First-principles data

* CaCd2S3 (space group Cmmm): PET-OMat-S (machine-learned potential) formation energy -0.8 eV/atom
* In2Te3 (indium sesquitelluride), 2D sheet, both in-plane lattice constants changed by +1%: PBE density of states within about 0.2 eV of the Fermi level 0.383 states/eV per atom
* Al8Te2Se5S (space group Pm), in the Ga8Te2Se5S lattice: PBE+D3(BJ) mean distance to the nearest neighbour 2.466 Å, mean distance from the Al site to its 4 nearest neighbours 2.512 Å
* Rb2SnI6 (rubidium hexaiodostannate(IV)) (space group Fm-3m): r2SCAN lattice constant a 11.70 Å, density 4.354 g/cm³, mean distance to the nearest neighbour 3.157 Å; vs experiment: a = 11.6 Å (K2PtCl6 type)
* TaNiAl2 (space group I4/mmm), at 1.5 gigapascals: LDA density of states within about 0.2 eV of the Fermi level 0.813 states/eV per atom, mean Fermi velocity 2.694 10⁵ m/s
* smithsonite (zinc(II) carbonate), biaxially strained by +1% in the (0001) plane: GLLB-SC mean electron effective mass 0.70 m_e
* Ta2VN3 (space group R32): SevenNet-l3i5 (machine-learned potential) formation energy -1.1 eV/atom
* MgO (magnesium monoxide) (space group P42/mnm): PET-OMat-S (machine-learned potential) volume 13 Å³/atom; vs experiment: MgO (Fm-3m): volume = 9.34 Å³/atom (diffraction)
* SnZn3Hf4O12 (space group Im-3), +1.6% [110] uniaxial strain: PBEsol density 8.569 g/cm³, mean distance to the nearest neighbour 2.080 Å, shortest distance from O to its first shell of neighbours 2.006 Å, longest distance from O to its first shell of neighbours 2.084 Å, mean transverse strain -0.515 %
* ordered Hf0.5Ti0.5O2 (space group P21), -0.5% [100] uniaxial strain: PBE (remark: doubtful) hole mass (harmonic mean over directions) 3.545 m_e
* CoNi3GeSi3 (space group Pm): PET-OMat-S (machine-learned potential) (remark: without LO-TO splitting) highest zone-center phonon frequency 402 cm-1
* TaZr2Si3C6 (space group P3m1): PBEsol density 5.641 g/cm³, mean distance to the nearest neighbour 1.976 Å, lattice constant a 3.261 Å, lattice constant c 16.62 Å, mean distance from the Zr site to its 4 nearest neighbours 2.132 Å
* ordered Al0.25Ga0.75P (space group P-43m), biaxially strained by +1.2% in the (001) plane: PBEsol theoretical smallest direct gap 1.370 eV
* NaLaTi2O6 (sodium lanthanum titanate) (space group P4/mmm): r2SCAN lattice constant a 3.866 Å, lattice constant c 7.827 Å, density 5.019 g/cm³, mean distance to the nearest neighbour 2.084 Å, shortest distance from Ti to another atom 1.878 Å
* KScGa8 (space group C2/m): PBEsol (remark: doubtful) density of states within about 0.2 eV of the Fermi level 0.296 states/eV per atom
* Ba2CoSi2O7 (space group P-421m), +3% shear strain between [110] and [001]: PBEsol mean distance to the nearest neighbour 1.831 Å, shortest distance from Si to its first shell of neighbours 1.612 Å, longest distance from Si to its first shell of neighbours 1.680 Å
* ordered Hf0.5Zr0.5N (space group P-6m2): PET-OMAD-S (machine-learned potential) bulk modulus 236 GPa
* Zn2CdWO6 (space group Imm2): r2SCAN mean electron effective mass 0.46 m_e
* ordered Ti0.25Zr0.75O2 (space group Pmm2): LDA formation energy -3.7 eV/atom
* InGa4As2Sb3 (space group R3m): PBEsol formation energy -0.2 eV/atom
* MgAg2SiS4 (space group P1): r²SCAN+D4 (remark: doubtful: it includes the strain energy of another functional's geometry) formation energy -0.8 eV/atom
* Fe3CoPtNi (space group P4mm), biaxially strained by +1% in the (001) plane: SevenNet-l3i5 (machine-learned potential) volume 12 Å³/atom
* ordered Cd0.5Zn0.5Te (space group R3m), at 1 gigapascals: PBE lowest optical phonon at the zone centre (negative if imaginary) 31.88 cm⁻¹
* cubic perovskite lead metastannate (space group Pm-3m): PBE (remark: doubtful) volume 14 Å³/atom; vs experiment: PbSnO3 (Fd-3m): volume = 15.39 Å³/atom (diffraction)